Computed values

[DFT-LDA] BN (P-6m2), -0.5% uniaxial strain along [11-20] (remark: without LO-TO splitting): highest zone-center phonon frequency = 1436 cm-1; vs experiment: unstrained BN (hexagonal, AA' stacking, P63/mmc): highest zone-centre phonon 1367 cm⁻¹ (infrared spectroscopy)
[r2SCAN meta-GGA] sylvite (KCl) (remark: without LO-TO splitting): highest zone-center phonon frequency = 147 cm-1; vs experiment: highest zone-centre phonon 145.4 cm⁻¹
[revPBE] ordered Hg0.5Zn0.5S (P3m1) (remark: without LO-TO splitting): highest zone-center phonon frequency = 297 cm-1
[PET-OMat-S (machine-learned potential)] Mn2CoPd (P4/mmm) (remark: without LO-TO splitting): highest zone-center phonon frequency = 273 cm-1
[PET-OMAD-S+D3(BJ) (machine-learned potential)] Mg2CdCl6 (C2/m) (remark: without LO-TO splitting): highest zone-center phonon frequency = 352 cm-1
[SevenNet-l3i5 (machine-learned potential)] Mn2Ir4HgGe (R-3m) (remark: without LO-TO splitting): highest zone-center phonon frequency = 315 cm-1
[r2SCAN meta-GGA] TiAl3 (Cmmm) (remark: without LO-TO splitting): highest zone-center phonon frequency = 371 cm-1
[PET-OMat-S (machine-learned potential)] TiTa2Nb2N5 (R3m) (remark: without LO-TO splitting): highest zone-center phonon frequency = 528 cm-1